Simulation summary

formula, symmetry, case, experiment, functional, remark, result
tetragonal scheelite BiO4V, -, -, BiO4V (Pbcn): volume = 13.51 Å³/atom (diffraction), PET-OMat-S (machine-learned potential), -, V/N 13.2 Å3/atom
AgLi2Sn(1 1 0) slab, "F-43m, #216", 9.3-Å-thick slab, -, PBEsol, -, electron work function 4.20 eV
δ-Al3Ni2, -, "neutral vacant Al site (Va_Al) (6-fold site), supercell size: 30 atoms", -, PBEsol, -, average displacement of first-nearest-neighbor atoms away from the defect site -0.059 Å; maximum displacement of a host atom from its unrelaxed position 0.064 Å
Al4As2PSb, "Pm, #6", -, -, PBEsol, -, lattice parameter a 6.658 Å; lattice parameter b 4.050 Å; cell length c 7.028 Å
GeSSe5Sn2, "Cm, #8", "sheet, 1L", -, HSE06@PBE, doubtful, ionization energy 6.46 eV
CrGeTe3, -, "Al dopant on a Cr site (Al_Cr) in a sheet, substituted fraction x = 1/6", -, PBE, -, ionization energy 5.06 eV
ordered Mg0.5Zn0.5O(1 0 0) slab, "Pmn21, #31", 9.9-Å-thick slab, -, PBE0@PBE, -, EA 3.09 eV
In2Ga2AlSbAs4, Cm, -, -, PBEsol+D3(BJ), -, calculated E_g 0.00 eV
Cu, -, "(001) film, with a thickness of about 11 Å", -, PBE, -, electron work function 4.48 eV
TiW4, "R-3m, #166", -, -, WC, -, density of electronic states g(E) within roughly 0.2 eV on either side of the Fermi level 0.452 states/eV per atom
InSbSe3, -, sheet, -, r2SCAN, doubtful, ionization energy 5.44 eV
HfS2Se2Ti, "P2/m, #10", -, -, PBE+D3(BJ), -, "lattice parameter a 5.852 Å; lattice parameter b 3.537 Å; cell length c 6.138 Å; ∠(a, c) of the conventional cell 90.79 deg"
CGa2O, "P3m1, #156", -, -, BLYP, -, calculated E_g 0.00 eV
AgBiBr6CsK, "F-43m, #216", -, -, PET-OMAD-S (machine-learned potential), -, E_f -1.19 eV per atom
BaF4Zn(1 1 0) slab, "Cmc21, #36", 4.0-Å-thick slab, -, PBEsol, -, EA 1.94 eV
AsB2GaN2, "Cm, #8", -, -, PBE0@PBE, -, calculated E_g 1.65 eV